First-principles data

chalcopyrite ZnGeAs2; BEEF-vdW; bulk modulus: 55 GPa
ZnTe (F-43m); OFR2; bulk modulus: 49 GPa; vs experiment: bulk modulus 51 GPa
beta-Ga2O3; vdW-DF2; bulk modulus: 140 GPa; vs experiment: bulk modulus 185 GPa (β, Voigt average from measured single-crystal stiffnesses)
hexagonal La2O3; HSEsol; bulk modulus: 130 GPa; vs experiment: bulk modulus 113 GPa (powder, high-pressure equation of state)